{"formula": "hexagonal BaCu2Al3", "sg": "P6/mmm, no. 191", "xc": "r²SCAN", "net magnetic moment μ [Bohr magnetons per atom]": 0.00}
{"formula": "delafossite cuprous ferrite", "sg": "R-3m, no. 166", "xc": "r2SCAN+U", "net magnetic moment μ [Bohr magnetons per atom]": 0.00, "experimental value": "saturation moment per atom = 1.25 μB (delafossite, rhombohedral, powder, in a saturating field, 8 K, pulsed-field magnetization)"}
{"formula": "rocksalt lanthanum monotelluride", "xc": "r2SCAN+rVV10", "net magnetic moment μ [Bohr magnetons per atom]": 0.00}
{"formula": "orthorhombic AgPS", "sg": "Pnma, no. 62", "xc": "rev-vdW-DF2", "net magnetic moment μ [Bohr magnetons per atom]": 0.00}
{"formula": "BaNdAlO4", "sg": "I4mm", "xc": "r²SCAN", "remark": "4f moments left out", "net magnetic moment μ [Bohr magnetons per atom]": 0.00}
{"formula": "monoclinic Li7V5O12", "sg": "C2/m, no. 12", "xc": "r2SCAN+U", "net magnetic moment μ [Bohr magnetons per atom]": 0.00}
{"formula": "orthorhombic NaMnAsO4", "sg": "Pnma, no. 62", "xc": "r2SCAN+U", "net magnetic moment μ [Bohr magnetons per atom]": 0.00}
{"formula": "monoclinic SnGe2O6", "sg": "C2/c, no. 15", "xc": "r2SCAN+rVV10", "net magnetic moment μ [Bohr magnetons per atom]": 0.00}
{"formula": "triclinic Sr14Nb6O29", "sg": "P1, no. 1", "xc": "HSE06", "net magnetic moment μ [Bohr magnetons per atom]": 0.00}
{"formula": "monoclinic MgV2O6 (magnesium metavanadate)", "sg": "C2/c, no. 15", "xc": "r2SCAN+U", "net magnetic moment μ [Bohr magnetons per atom]": 0.00}
{"formula": "orthorhombic HfMnGe", "sg": "Pnma, no. 62", "xc": "r²SCAN", "net magnetic moment μ [Bohr magnetons per atom]": 0.00}
{"formula": "triclinic SbTe2Se6", "sg": "P-1, no. 2", "xc": "r2SCAN+rVV10", "net magnetic moment μ [Bohr magnetons per atom]": 0.00}
{"formula": "tetragonal K2UO4 (potassium uranate)", "sg": "I4/mmm, no. 139", "xc": "r²SCAN", "net magnetic moment μ [Bohr magnetons per atom]": 0.00}
{"formula": "tetragonal Ru4Al3B2", "sg": "P4/mmm, no. 123", "xc": "r²SCAN", "net magnetic moment μ [Bohr magnetons per atom]": 0.00}
{"formula": "orthorhombic Ca3SnF2", "sg": "Pnma, no. 62", "xc": "r²SCAN", "net magnetic moment μ [Bohr magnetons per atom]": 0.00}
{"formula": "rhombohedral In6WO12", "sg": "R-3, no. 148", "xc": "HSE06", "net magnetic moment μ [Bohr magnetons per atom]": 0.00}
{"formula": "hexagonal Zr2BSb", "sg": "P63/mmc, no. 194", "xc": "r²SCAN", "net magnetic moment μ [Bohr magnetons per atom]": 0.00}
{"formula": "Cu2MgSiS4", "sg": "Pmn21", "xc": "r²SCAN", "net magnetic moment μ [Bohr magnetons per atom]": 0.00}
{"formula": "rhombohedral Sn3As2Te2S4", "sg": "R-3m, no. 166", "xc": "r2SCAN+rVV10", "net magnetic moment μ [Bohr magnetons per atom]": 0.00}
{"formula": "Ho2O3", "sg": "Ia-3", "xc": "r2SCAN+rVV10", "remark": "4f moments left out", "net magnetic moment μ [Bohr magnetons per atom]": 0.00}
{"formula": "tetragonal Y2InGe2", "sg": "P4/mbm, no. 127", "xc": "r²SCAN", "net magnetic moment μ [Bohr magnetons per atom]": 0.00}
{"formula": "rhombohedral Al6WO12", "sg": "R-3, no. 148", "xc": "r²SCAN", "net magnetic moment μ [Bohr magnetons per atom]": 0.00}
{"formula": "rhombohedral Ba3ZnO4", "sg": "R-3c, no. 167", "xc": "r2SCANh", "net magnetic moment μ [Bohr magnetons per atom]": 0.00}
{"formula": "ScCrMn", "sg": "Amm2", "xc": "GGA-PBEsol", "net magnetic moment μ [Bohr magnetons per atom]": 0.00}